Ge1 Ni3 Pd1 Si3 (space group Pm) (at the lattice parameters of Pt3PdGeSi3) was studied in PBE, where its density of states within about 0.2 eV of the Fermi level equals 0.323 states/eV per atom. Al1 As2 P1 (space group P-3m1) was studied in LDA, where its density of states within about 0.2 eV of the Fermi level equals 0.240 states/eV per atom. the zirconium telluride Zr2Te3 (space group R-3) (ε = +1.5% along [0001], all other strain components zero) was studied in PBEsol, where its density of states within about 0.2 eV of the Fermi level equals 0.483 states/eV per atom, its energy relative to the unstrained cell equals 1.358 meV/atom and its uniaxial stress, positive in tension equals 1.307 GPa. Within r²SCAN+rVV10, the lead hydride PbH4 (space group Cmcm) (at the lattice parameters of SnH4) is found to have a density of states within about 0.2 eV of the Fermi level of 0.142 states/eV per atom. Within GFN1-xTB (tight binding), an atomically thin sheet of Nb3 S4 Se2 is found to have a density of states within about 0.2 eV of the Fermi level of 1.508 states/eV per atom and a mean in-plane Young's modulus of the sheet of 42.79 N/m. Sb3AlPAs3 (space group Pm) (on the lattice of In3AlPAs3) was studied in PBEsol, where its density of states within about 0.2 eV of the Fermi level equals 0.397 states/eV per atom. Within optB88-vdW, C1 N1 Nb1 Ta1 (space group P3m1) ((0001) in-plane biaxial strain of -2.4%) is found to have a density of states within about 0.2 eV of the Fermi level of 0.545 states/eV per atom. Within r2SCAN, the zirconium tungsten sulfide ZrWS2 (space group Pmm2) is found to have a density of states within about 0.2 eV of the Fermi level of 0.511 states/eV per atom and a mean Fermi velocity of 4.810 10⁵ m/s. the Au-In-Sn compound Au4In3Sn (space group Pmm2) was studied in WC (remark: doubtful: the k-mesh, or the interpolation on it, may be too coarse), where its density of states within about 0.2 eV of the Fermi level equals 0.317 states/eV per atom. the Li-Ir-Al compound LiIrAl2 (space group Fm-3m) (at the lattice parameters of LiIrGa2) was studied in PBEsol, where its density of states within about 0.2 eV of the Fermi level equals 0.392 states/eV per atom, its mean Fermi velocity equals 7.762 10⁵ m/s, its shear modulus (Hill average) equals 65.33 GPa, its Young's modulus (Hill average) equals 169.1 GPa, its elastic constant C11 equals 177.6 GPa and its elastic constant C12 equals 116.3 GPa. Au (space group Fm-3m) was studied in r2SCAN, where its density of states within about 0.2 eV of the Fermi level equals 0.271 states/eV per atom, its mean Fermi velocity equals 14.22 10⁵ m/s, its shear modulus (Hill average) equals 18.80 GPa, its Young's modulus (Hill average) equals 54.20 GPa, its elastic constant C11 equals 169.7 GPa and its elastic constant C12 equals 147.4 GPa. In the lab, Au (Fm-3m) shows a shear modulus of 27 GPa, a Young's modulus of 80 GPa (fcc, 293 K), a C11 of 194 GPa (single crystal) and a C12 of 157 GPa (fcc). Within revPBE, Cl1 In1 Na1 P1 (space group P-6m2) is found to have a density of states within about 0.2 eV of the Fermi level of 1.227 states/eV per atom and a mean Fermi velocity of 1.886 10⁵ m/s. Within LDA, MoReTe4 (space group Cm) is found to have a density of states within about 0.2 eV of the Fermi level of 0.393 states/eV per atom. the Ag-Sn compound Ag3Sn (space group Fm-3m) was studied in SCAN, where its density of states within about 0.2 eV of the Fermi level equals 0.219 states/eV per atom and its mean Fermi velocity equals 11.93 10⁵ m/s. the barium titanium tantalum oxide Ba2TiTaO6 (space group P4/mmm) (uniaxially strained by +2.4% along [001]) was studied in r2SCAN, where its density of states within about 0.2 eV of the Fermi level equals 0.248 states/eV per atom, its energy relative to the unstrained cell equals 5.378 meV/atom and its uniaxial stress, positive in tension equals 5.440 GPa. Within LDA, MnFe3 (space group P4/mmm) is found to have a density of states within about 0.2 eV of the Fermi level of 1.254 states/eV per atom, a mean Fermi velocity of 2.363 10⁵ m/s, a spin polarisation near the Fermi level of 47.81 % and a largest spin moment on one atom of 2.086 μB. Co1 Ge1 Ni1 Si1 (space group Pm) (ε = -2.4% along [100], all other strain components zero) was studied in r2SCAN, where its density of states within about 0.2 eV of the Fermi level equals 0.307 states/eV per atom. Within PBEsol, the molybdenum tantalum telluride MoTaTe4 (space group P-6m2) is found to have a density of states within about 0.2 eV of the Fermi level of 0.544 states/eV per atom. TaZrN2 (space group P3m1) (at 6 GPa) was studied in LDA, where its density of states within about 0.2 eV of the Fermi level equals 0.721 states/eV per atom and its mean Fermi velocity equals 2.898 10⁵ m/s. Within revPBE, the Sr-Ag-Bi compound SrAg4Bi2 (space group R-3m) is found to have a density of states within about 0.2 eV of the Fermi level of 0.154 states/eV per atom. Within PBE, In (space group Fm-3m) is found to have a density of states within about 0.2 eV of the Fermi level of 0.470 states/eV per atom, a mean Fermi velocity of 14.01 10⁵ m/s, a shear modulus (Hill average) of 2.79 GPa, a Young's modulus (Hill average) of 8.15 GPa, an elastic constant C11 of 35.52 GPa and an elastic constant C12 of 34.95 GPa. In experiments on In (A6, I4/mmm), the shear modulus is 3.68 GPa. In experiments on In (I4/mmm), the Young's modulus is 12.7 GPa. IrNiSi (space group F-43m) was studied in LDA, where its density of states within about 0.2 eV of the Fermi level equals 0.875 states/eV per atom and its mean Fermi velocity equals 3.444 10⁵ m/s. the sodium antimonide NaSb (space group P4/mmm) (at the lattice parameters of NaBi) was studied in PBE, where its density of states within about 0.2 eV of the Fermi level equals 0.431 states/eV per atom and its mean Fermi velocity equals 9.308 10⁵ m/s. the tantalum titanium carbide TaTi4C5 (space group I4/mmm) ((100) in-plane biaxial strain of +0.8%) was studied in PBE, where its density of states within about 0.2 eV of the Fermi level equals 0.225 states/eV per atom, its energy relative to the unstrained cell equals 2.290 meV/atom and its mean in-plane stress, positive in tension equals 4.447 GPa. Cd1 Se1 Sn1 Te1 (space group R3m) (at the lattice parameters of SnZnSeTe) was studied in LDA, where its density of states within about 0.2 eV of the Fermi level equals 0.109 states/eV per atom. LuNi2B2C (space group I4/mmm) was studied in WC, where its density of states within about 0.2 eV of the Fermi level equals 0.508 states/eV per atom. Within LDA, an atomically thin sheet of tungsten sulfide WS2 is found to have a density of states within about 0.2 eV of the Fermi level of 0.254 states/eV per atom. Within PBEsol, L12 AuAg3 (space group Pm-3m) is found to have a density of states within about 0.2 eV of the Fermi level of 0.261 states/eV per atom, a shear modulus (Hill average) of 35.82 GPa, a Young's modulus (Hill average) of 98.61 GPa, an elastic constant C11 of 159.5 GPa, an elastic constant C12 of 120.0 GPa and an elastic constant C44 of 53.33 GPa. Ag3Sb (space group Pm-3m) was studied in LDA (remark: doubtful), where its density of states within about 0.2 eV of the Fermi level equals 0.295 states/eV per atom and its mean Fermi velocity equals 10.40 10⁵ m/s. Within r2SCAN, rock salt SiC (space group Fm-3m) is found to have a density of states within about 0.2 eV of the Fermi level of 0.115 states/eV per atom. Within r²SCAN+SOC, Zr3TaC4 (space group R-3m) is found to have a density of states within about 0.2 eV of the Fermi level of 0.226 states/eV per atom. the cadmium tin selenide CdSnSe2 (space group P4mm) was studied in r2SCAN, where its density of states within about 0.2 eV of the Fermi level equals 0.140 states/eV per atom.